First-principles data

Q: What does LDA give for ScPd2Zn3 [P6/mmm]?
A: The volume is 15.2 Å³/atom.

Task: estimate the vdW-DF2 result for Ba2N [P4/nmm].
Answer: volume 46.6 Å³/atom
In experiments on Ba2N (R-3m), the volume is 35.03 Å³/atom (293 K, diffraction).

Task: estimate the PBEsol result for In2GaP2As [I-4m2] (+3% biaxial strain in the (001) plane, other dimensions held) (remark: doubtful: the gap is so narrow that the bands may be crossed or inverted).
Answer: calculated band gap Eg 0.09 eV

Q: What does HSE06 give for Pd2Al3Sn [Pn-3m] (remark: doubtful)?
A: The excess enthalpy over a mechanical mixture of Fm-3m PdAl2 and Fm-3m PdSn2 is 5.180 meV atom⁻¹.

Q: What does PBEsol give for Mg2Hg4STe5 [P3m1]?
A: The bulk modulus K is 41 GPa.

Task: estimate the MACE-MPA-0 (machine-learned potential) result for AlRh2NiC [P4/mmm].
Answer: lowest q = 0 optical phonon frequency ν_opt (minus sign if imaginary) -86.78 cm^-1

Q: What does HSE06 give for ordered GaP0.2Sb0.8 [R3m] (on the lattice of In5PSb4)?
A: The electronic density of states near the Fermi level (within about 0.2 eV) is 0.044 states/eV per atom.

Task: estimate the HSE12s result for MgSiO3 ilmenite (remark: doubtful: it includes the strain energy of another functional's geometry).
Answer: energy per atom referenced to the Cmcm structure -144.3 meV atom⁻¹

Task: estimate the r²SCAN result for TaRu5Si4 [P4/mmm] (-1.5% biaxial strain in the (110) plane).
Answer: electronic density of states near the Fermi level (within about 0.2 eV) 0.329 states/eV per atom and mean in-plane stress (negative in compression) -6.405 GPa

Task: estimate the r²SCAN result for In2Ge2O7 [C2/m] (at 12 GPa) (remark: without LO-TO splitting).
Answer: maximum zone-center phonon frequency (no LO-TO splitting) 1069 cm^-1

Task: estimate the HSE06 result for MgZnYSi2 [Pmmm].
Answer: electronic density of states near the Fermi level (within about 0.4 eV) 0.256 states/eV per atom and maximum zone-centre phonon frequency ω_max of the modelled cell 478.9 cm^-1

Q: What does HSEsol give for CdPd5As [P4/mmm]?
A: The volume is 15.6 Å³/atom.

Task: estimate the HSE12s result for Hf2CuNi [Amm2] (on the lattice of Hf2PtNi).
Answer: electronic density of states near the Fermi level (within about 0.2 eV) 0.780 states/eV per atom and average Fermi velocity 2.658 10⁵ m/s

Q: What does PET-MAD-S 1.6 (machine-learned potential) give for Mg2CuSn [F-43m] (remark: doubtful: the cell is unstable against strain in DFT)?
A: The C11 is 37.59 GPa, the C12 is 64.44 GPa and the C44 is 0.01 GPa.

Q: What does r²SCAN give for Cs2SnCl4I2 [I4/mmm]?
A: The density ρ is 3.912 g/cm^3, the mean nearest-neighbour distance is 2.860 Å, the lattice constant a is 8.017 Å, the c lattice constant is 10.30 Å and the nearest-neighbor distance averaged over Cl atoms is 2.478 Å.

Q: What does r²SCAN give for NiSc [Pm-3m]?
A: The lattice constant a is 3.149 Å, the density ρ is 5.510 g/cm^3, the mean nearest-neighbour distance is 2.727 Å and the avg. distance from Ni to its 8 NNs is 2.727 Å.
Measurements on it find a = 3.171 Å (polycrystal, X-ray diffraction).